DD-r²SCANH run on lanthanum molybdenum nitride LaMoN₃ (space group Cmcm) finished: calculated direct band gap = 2.094 eV
DFT (r2SCAN) run on potassium lithium titanium selenide K₂Li₂TiSe₄ (space group C222), +1.5% shear strain between [100] and [001] finished: calculated direct band gap = 2.061 eV
rVV10 run on sodium beryllium phosphide NaBe₄P₃ (space group R3̄m) finished: calculated direct band gap = 2.071 eV
HSEsol run on rubidium tin mercury telluride Rb₂SnHg₂Te₄ (space group C2/m) finished: calculated direct band gap = 1.216 eV, hole conductivity effective mass (directional harmonic mean) = 0.645 mₑ
hybrid DFT (HSE06) run on Zn4S3Se (space group P-4m2) finished: calculated direct band gap = 2.925 eV
hybrid DFT (HSE06) run on Sr₂Nb₂O₇ (strontium pyroniobate) (space group C2/m) finished: calculated direct band gap = 5.772 eV; vs observed: Sr2Nb2O7 (layered perovskite, Cmc21): band gap = 3.9 eV
evGW0@PBEsol run on cadmium mercury zinc telluride Cd₃HgZn₂Te₆ (space group P3m1) finished: calculated direct band gap = 0.940 eV
hybrid DFT (HSE06) run on RbH (rubidium hydride) (space group P6₃/mmc), on the lattice of CsH finished: calculated direct band gap = 3.735 eV; vs observed: unstrained RbH (Fm-3m): optical gap = 4.91 eV (at an unstated temperature, by optical transmission)
hybrid DFT (HSE06) run on In₂Al₃As₃Sb₂ (space group R3m) finished: calculated direct band gap = 0.281 eV
hybrid DFT (HSE06) run on Rb₂TeO₄ (rubidium tellurate) (space group I4/mmm) finished: calculated direct band gap = 3.797 eV, hole conductivity effective mass (directional harmonic mean) = 2.252 mₑ, Voigt–Reuss–Hill shear modulus = 37.12 GPa, Young's modulus (Voigt–Reuss–Hill average) = 91.37 GPa, elastic tensor component C11 = 193.1 GPa, elastic tensor component C12 = 28.56 GPa
DFT (r2SCAN) run on chalcopyrite CuBSe2 (space group I-42d), -3% uniaxial strain along [110] finished: calculated direct band gap = 1.815 eV
DFT (PBEsol) run on Pb₂CdS₂Se (space group P3m1) finished: calculated direct band gap = 0.522 eV
mBEEF run on rhodium aluminum chloride RhAlCl₆ (space group C2) finished: calculated direct band gap = 2.632 eV
hybrid DFT (HSE06) run on Rb₂K₂SeS (space group Pmn2₁), -0.5% biaxial strain in the (010) plane finished: calculated direct band gap = 3.070 eV
hybrid DFT (HSE06) run on silver gallium indium sulfide Ag₂GaInS₄ (space group I4̄) finished: calculated direct band gap = 1.861 eV
DD-RSH-CAM run on scandium lutetium oxide Sc₃LuO₆ (space group P3m1) finished: calculated direct band gap = 6.867 eV
hybrid DFT (HSE06) run on Pb₃Sn₂SeTe₄ (space group I4mm) finished: calculated direct band gap = 0.536 eV
DD-RSH-CAM run on B₂CO (space group I4̄2d), at 5 GPa finished: calculated direct band gap = 5.827 eV
DD-r²SCANH+SOC run on potassium niobium sulfide K₃NbS₄ (space group I4̄3m) finished: calculated direct band gap = 4.142 eV
vdW-DF3-opt1 run on Al₂PAs (space group P3m1), on the lattice of Ga2PAs finished: calculated direct band gap = 1.996 eV
DFT (r2SCAN) run on indium aluminum arsenide In₃Al₂As₅ (space group R3m), +4.5% uniaxial strain along [0001] finished: calculated direct band gap = 0.311 eV
DFT (PBEsol) run on BaSrAgBi intermetallic (space group F4̄3m) (remark: doubtful: the gap is so narrow that the bands may be crossed or inverted) finished: calculated direct band gap = 0.456 eV
SCAN0 run on gold gallium selenide AuGaSe₂ (space group P4₂/m), +2% biaxial strain in the (110) plane, other dimensions held finished: calculated direct band gap = 4.698 eV
hybrid DFT (HSE06) run on Au₂ZnSiO₄ (space group I4̄) (remark: doubtful) finished: calculated direct band gap = 0.838 eV